According to HSE06, CaC2-III in C2/m has a V/N of 16.2 Å³/atom. In the lab, CaC2 (P-1) shows a volume of 16.32 Å³/atom (diffraction).
At the PET-OMat-S (machine-learned potential) level, TiMnRhGe in F-43m (remark: without LO-TO splitting) shows a highest Γ-point phonon frequency of 251 cm⁻¹.